lime (CaO), using the CdO cell parameters | DFT-PBEsol | theoretical band gap 3.52 eV [expt.: unstrained CaO (NaCl type, Fm-3m): band gap 7.0 eV (approximate value)]
cubic LaH2 | WC | theoretical band gap 0.00 eV [expt.: band gap 0 eV (metallic, no gap)]
NaN3 (space group R-3m), at 7.5 GPa | DFT-r2SCAN | theoretical band gap 4.04 eV
ordered In0.5Ga0.5N (space group P-4m2, #115), -1.2% [001] uniaxial strain | HSE06@PBE | theoretical band gap 1.40 eV [expt.: In0.5Ga0.5N (alloy, wurtzite, P63mc): band gap 1.75 eV (film, 295 K, optical absorption)]
B1 CaSe, under uniaxial strain of +2.25% in the [001] direction, other dimensions fixed | DFT-PBE | theoretical band gap 2.12 eV [expt.: unstrained CaSe (NaCl structure, Fm-3m): band gap 3.85 eV (2 K, indirect, X-Gamma)]
wurtzite SiC, under biaxial strain of -1% in the (10-10) plane | GW (G₀W₀@PBE) | theoretical band gap 3.10 eV [expt.: unstrained SiC (2H, P63mc): band gap 3.3 eV]
CaMg2As2 (space group P-3m1, #164) | GW (G₀W₀@PBE) | theoretical band gap 2.08 eV
PdSb (space group P63/mmc), on the lattice of NiSb | LAK | theoretical band gap 0.00 eV [expt.: unstrained PdSb (B8_1, P63/mmc): band gap 0 eV (a metal, no gap)]
FeSi-type RuSi | DFT-r2SCAN | theoretical band gap 0.29 eV [expt.: band gap 0.31 eV (activated resistivity)]
rock-salt SrS (space group Fm-3m, #225), under biaxial strain of +3.6% in the (001) plane, other dimensions fixed | PBE0@PBE | theoretical band gap 4.25 eV [expt.: unstrained SrS (Fm-3m): band gap 4.32 eV (an indirect gap, at an unstated temperature)]
ordered In0.5Ga0.5P (space group P3m1, #156) | DFT-PBEsol | theoretical band gap 0.61 eV [expt.: In0.5Ga0.5P (phase not stated): band gap 1.86 eV (lattice-matched to GaAs; varies with ordering)]
AlSb (space group F-43m), -3% uniaxial strain along [110] | rSCAN | theoretical band gap 1.20 eV [expt.: unstrained AlSb (zincblende, F-43m): band gap 1.6 eV (0 K)]